Calculated properties

Cd2Zn3Se4Te in Imm2, No. 44, +1.5% isotropic strain within the (001) plane by HSEsol => computed smallest direct gap 1.301 eV
LiNbO3 in R3m, No. 160 by B3LYP => computed smallest direct gap 5.472 eV; vs measured: LiNbO3 (R3c): smallest direct gap 4.0 eV (single crystal, 298 K, direct transition)
CdI2-type HfSe2, -2% isotropic strain within the (0001) plane by r2SCAN+rVV10 => computed smallest direct gap 1.693 eV; vs measured: unstrained HfSe2 (1T, P-3m1): smallest direct gap 2.02 eV (reflectivity)
Y2SiGeO7 in Cm, No. 8 by HSEsol => computed smallest direct gap 6.160 eV
YGa2N3 in P3m1, on the lattice of InGa2N3 by r²SCAN => computed smallest direct gap 1.992 eV
Ga3AlN4 in P3m1, +1% biaxial strain in the (0001) plane by HSE06@PBE => computed smallest direct gap 3.763 eV; vs measured: Ga3AlN4 (alloy, P63mc): band gap 3.95 eV (film, 106 nm, 300 K, spectroscopic ellipsometry)
GeSiO4 in P2_12_12, No. 18, under 8 GPa pressure by B3LYP => computed smallest direct gap 5.500 eV
ZnSnO3 in C2/m, No. 12, (100)-plane biaxial strain: +1.6%, cell clamped out of plane by PBE0@PBE => computed smallest direct gap 2.935 eV; vs measured: unstrained ZnSnO3 (R-3): band gap 3.7 eV (powder, optical absorption)
GeSi5C5Sn in Cm, No. 8 by DFT-LDA (remark: doubtful: the gap is so narrow that the bands may be crossed or inverted) => computed smallest direct gap 0.332 eV
Ba2TiSnO6 in Amm2, No. 38 by r²SCAN => computed smallest direct gap 3.212 eV
BaAl2ZrO6 in P4/mmm, No. 123 by GGA-PBEsol => computed smallest direct gap 2.124 eV
GeBi2Sb2Te7 in P-3m1, -3% uniaxial strain along [11-20] by DFT-LDA (remark: doubtful: the gap is so narrow that the bands may be crossed or inverted) => computed smallest direct gap 0.128 eV